Relaxed structures from a DFT study of interstitial Cu in SnO2 (P42/mnm)

They can include metastable forms and reference structures, such as a clean host or a free molecule. Learned potentials proposed many of the starting structures, and made any amorphous part.

A periodic cell (CuO48Sn24, charge +1), relaxed in r2SCAN with forces of up to 0.14 eV/Å left:
73
Lattice="9.5187 0 0 0 9.5187 0 0 0 9.6027" pbc="T T T"
Cu 2.38 -0.001 0.033
Sn 9.328 0.012 0.01
O 6.286 1.474 0.009
O 1.345 1.579 0.014
O 3.318 3.308 0.01
O 8.087 3.295 0.009
Sn 9.515 4.749 0.009
Sn 4.763 4.768 0.01
O 1.442 6.209 0.009
O 6.192 6.222 0.009
O 3.415 7.938 0.011
O 7.992 8.043 0.008
Sn 4.95 9.505 0.008
O 3.848 0.926 1.575
O 8.558 0.925 1.642
Sn 7.146 2.42 1.63
Sn 2.405 2.453 1.639
O 5.691 3.849 1.607
O 0.944 3.874 1.622
O 3.814 5.641 1.623
O 8.588 5.669 1.606
Sn 2.353 7.064 1.638
Sn 7.133 7.098 1.629
O 0.905 8.585 1.577
O 5.721 8.594 1.64
Sn 4.746 0.007 3.212
O 1.463 1.458 3.185
O 6.194 1.471 3.204
O 3.327 3.3 3.241
O 8.073 3.298 3.224
Sn 4.775 4.756 3.223
Sn 9.503 4.761 3.223
O 1.433 6.216 3.241
O 6.205 6.22 3.224
O 8.082 8.046 3.205
O 3.297 8.057 3.183
Sn 0.014 9.509 3.213
O 3.803 0.905 4.81
O 8.601 0.911 4.811
Sn 2.358 2.364 4.813
Sn 7.136 2.356 4.812
O 0.922 3.828 4.809
O 5.704 3.835 4.809
O 3.838 5.689 4.81
O 8.575 5.681 4.81
Sn 2.402 7.153 4.812
Sn 7.143 7.161 4.812
O 0.957 8.611 4.809
O 5.678 8.606 4.81
Sn 4.745 0.009 6.406
O 1.462 1.459 6.439
O 6.195 1.471 6.417
O 3.326 3.3 6.384
O 8.074 3.298 6.397
Sn 4.774 4.755 6.395
Sn 9.505 4.761 6.395
O 1.434 6.218 6.384
O 6.206 6.218 6.397
O 8.085 8.046 6.418
O 3.297 8.06 6.438
Sn 0.015 9.509 6.407
O 3.853 0.929 8.045
O 8.558 0.924 7.98
Sn 2.405 2.448 7.988
Sn 7.146 2.42 7.992
O 5.69 3.849 8.013
O 0.945 3.874 7.998
O 3.817 5.645 7.998
O 8.588 5.668 8.013
Sn 2.356 7.069 7.987
Sn 7.133 7.097 7.992
O 0.914 8.595 8.047
O 5.72 8.592 7.978

A periodic cell (CuO48Sn24, charge +3, net moment 2 μB), relaxed in DD-RSH-CAM:
73
Lattice="9.5187 0 0 0 9.5187 0 0 0 9.6027" pbc="T T T"
Cu 2.392 0.02 0
Sn 9.233 0.077 -0.001
O 6.32 1.487 0
O 1.386 1.566 0
O 3.312 3.336 0
O 8.089 3.301 0
Sn 4.796 4.781 0
Sn 9.506 4.777 0
O 1.471 6.223 0.001
O 6.213 6.258 0
O 3.397 7.993 0
O 7.982 8.072 0
Sn 5.069 9.482 0.001
O 3.663 0.784 1.379
O 1.12 8.776 1.383
O 8.573 0.947 1.65
Sn 2.391 2.527 1.629
Sn 7.148 2.459 1.63
O 0.925 3.9 1.611
O 5.696 3.874 1.599
O 3.859 5.659 1.611
O 8.606 5.685 1.599
Sn 2.393 7.033 1.629
Sn 7.154 7.099 1.63
O 5.729 8.612 1.652
Sn 0.044 0.057 3.21
O 1.491 1.5 3.174
O 6.143 1.488 3.166
O 3.36 3.297 3.21
O 8.054 3.304 3.226
Sn 4.803 4.788 3.222
Sn 9.499 4.77 3.222
O 1.423 6.262 3.211
O 6.247 6.256 3.227
O 3.293 8.059 3.175
O 8.159 8.07 3.166
Sn 4.742 9.499 3.215
O 3.811 0.896 4.802
O 8.595 0.933 4.8
Sn 2.393 2.404 4.801
Sn 7.104 2.359 4.801
O 0.942 3.864 4.802
O 5.695 3.852 4.802
O 3.841 5.695 4.801
O 8.607 5.706 4.801
Sn 2.39 7.155 4.802
Sn 7.198 7.199 4.802
O 5.707 8.625 4.803
O 0.972 8.662 4.801
Sn 0.041 0.06 6.388
O 1.49 1.5 6.428
O 6.143 1.489 6.438
O 3.36 3.297 6.393
O 8.055 3.303 6.376
Sn 4.803 4.788 6.381
Sn 9.499 4.77 6.381
O 1.423 6.262 6.393
O 6.248 6.255 6.377
O 3.292 8.058 6.429
O 8.159 8.07 6.437
Sn 4.739 9.501 6.392
O 8.573 0.946 7.952
Sn 2.391 2.526 7.973
Sn 7.148 2.46 7.973
O 0.925 3.9 7.992
O 5.696 3.874 8.004
O 3.859 5.658 7.992
O 8.606 5.685 8.004
Sn 2.392 7.032 7.974
Sn 7.154 7.099 7.973
O 5.729 8.612 7.953
O 3.663 0.783 8.221
O 1.121 8.774 8.225
